Simulation summary

Compound, Space group, Case, measured, Method, Result
MgTe8, C2, temperature: 300, -, r2SCAN+rVV10, "c-axis phonon thermal conductivity κph at room temperature (Boltzmann transport equation, r²SCAN meta-GGA) 0.39 W/m-K"
Zn2HgMg2Se5, I-4m2, -, -, DFT-HSE06, computed Eg (direct) 1.92 eV
BePtSi, Pnma, -, -, DFT-r2SCAN, volume per atom 12.6 Å³/atom
Al2IrRe4, I4/mmm, -, -, DFT-r2SCAN, ΔEf -0.36 eV/atom
V2La5O12, C2, -, -, r2SCAN+U, ΔEf -3.42 eV/atom
marcasite-type RuTe2, Pnnm, -, -, "Boltzmann transport at a constant relaxation time (r2SCAN's bands fitted to HSE06's, with spin-orbit coupling)", "maximum n-type power factor at 600 K (τ = 10 fs) 84.2 μW/(cm K²); n-type PF_max (best axis, 600 K, τ = 10 fs) 99.3 μW/(cm K²); power factor S²σ at optimal hole doping at 600 K for a relaxation time of 10 fs 12.7 μW/(cm K²); (S²σ)_max for hole doping along the highest-PF axis (CRTA, τ = 10 fs, T = 600 K) 15.2 μW/(cm K²); conductivity mass for n-type doping of 10²¹ cm⁻³ at 600 K 0.89 mₑ; CRTA Seebeck coefficient α at an n-type doping level of 10²¹ cm⁻³ and 600 K -163 μV K⁻¹"
BiTe4, R-3m, -, -, DFT-r2SCAN, r.m.s. velocity on the Fermi surface 10.36 10⁵ m/s; ωp (E ∥ a) 7.40 eV; b-axis plasma energy ħω_p 7.40 eV; ωp (E ∥ c) 5.68 eV
Al2MgGeN4, Pmn21, -, -, DFT-r2SCAN, hydrostatic piezoelectric strain constant 0.5 pC/N; lowest principal piezoelectric d coefficient (E ∥ polar axis) -2.6 pC/N; largest shear component of the piezoelectric tensor dij 6.5 pC/N; maximum thickness-shear electromechanical coupling coefficient k² 6.4 %
MnLaAsO6, P312, -, -, DFT-HSE06, computed VBM–CBM gap 4.36 eV
zincite (ZnO), -, -, -, DFT-r2SCAN, hydrostatic piezoelectric strain constant 0.1 pC/N; lowest principal piezoelectric d coefficient (E ∥ polar axis) -5.9 pC/N; largest shear component of the piezoelectric tensor dij 16.7 pC/N; maximum thickness-shear electromechanical coupling coefficient k² 14.4 %; thin-film sensor figure of merit (FOM) under substrate clamping 14.1 GV/m
InZnCdOF5, Pca21, -, -, DFT-HSE06, computed VBM–CBM gap 3.09 eV
VCsN2, Fd-3m, temperature: 300, -, DFT-r2SCAN, "c-axis phonon thermal conductivity κph at room temperature (Boltzmann transport equation, r²SCAN meta-GGA) 8.47 W/m-K"
CuBiO2, P21/m, -, -, DFT-r2SCAN, volume per atom 16.1 Å³/atom
TiAlTe, P4/nmm, -, -, optB86b-vdW, magnetization M 0.00 Bohr magnetons per atom
TaCsBr6, R-3, -, -, r2SCAN+rVV10, volume per atom 32.8 Å³/atom
SiS, Cmc21, -, -, r2SCAN+rVV10, volume per atom 22.1 Å³/atom
PdBaF4, P42/mmc, element: F, -, r2SCAN-L, average ¹⁹F absolute shielding σ_iso 512 ppm; range of ¹⁹F NMR shieldings across sites 0 ppm
Cd2SiO4, R-3, -, -, r2SCAN0, computed VBM–CBM gap 4.57 eV
Sn2Au2MgLi, P-4m2, "wavelength: 633, thickness: 10", -, DFT-PBEsol, 633 nm reflectivity contrast between light polarizations 2 points
CdAg2GeS4, I-42m, "temperature: 900, bands: hse06, carriers: holes, doping: 19", -, r2SCAN's bands fitted to HSE06's (with spin-orbit coupling), Eg used (HSE06+SOC) 1.63 eV
NbAlLi2O4, P63/mmc, element: O, -, DFT-r2SCAN, mean O 1s core-level shift due to screening 1.76 eV
CrVO4, Imma, -, -, "HSE06, on the structure from r2SCAN+U", optical permittivity ε_opt 5.88
Cu21OTe16, P1, -, -, DFT-r2SCAN, computed VBM–CBM gap 0.00 eV
Cu2La3O6, I4/mmm, -, -, DFT-r2SCAN, smallest eigenvalue of the plasma frequency tensor 0.01 eV; ratio of the two largest principal plasma energies (smaller/larger) 1; α_sol (flat surface) 71 %; visible light transmission (VLT) at 10 nm film thickness 89 %; plasmonic figure of merit −ε′/ε″ at 633 nm 0.00; 633 nm reflectivity 10 %
Pb4AsP3, R-3, -, -, DFT-HSE06, computed Eg (direct) 1.42 eV
Fe2GeN3, Cmc21, -, -, DFT-r2SCAN, ΔEf -0.10 eV/atom
MgZn3Si3As6Se, R3, -, -, r2SCANh, volume per atom 22.1 Å³/atom
BiSn, Fm-3m, -, -, r2SCAN+rVV10, ωp (E ∥ a) 9.32 eV; b-axis plasma energy ħω_p 9.32 eV; ωp (E ∥ c) 9.32 eV; largest plasma energy ħω_p along any direction 9.32 eV
Sn2Au7Rb4, R-3m, -, -, DFT-r2SCAN, ρ(300 K) 87.8 μΩ-cm
(01-13) In3BiTe2 surface, P-3m1, -, -, r2SCAN+rVV10, vacuum work function 4.27 eV
molybdenite (MoS2), P63/mmc, temperature: 300, "thermal conductivity 4.75 W/(m K) (along c, 295 K, time-domain thermoreflectance)", HSE06+D3, "κL along c at room temperature (HSE06, phonon BTE) 7.85 W/m-K"
stishovite (SiO2), P42/mnm, -, "SiO2 (α-quartz, P3121): electronic permittivity 2.4", DFT-HSE06, optical permittivity ε_opt 3.23; minimum optical phonon frequency at q = 0 233 cm^-1; highest zone-centre vibrational frequency including the LO shift 1074 cm^-1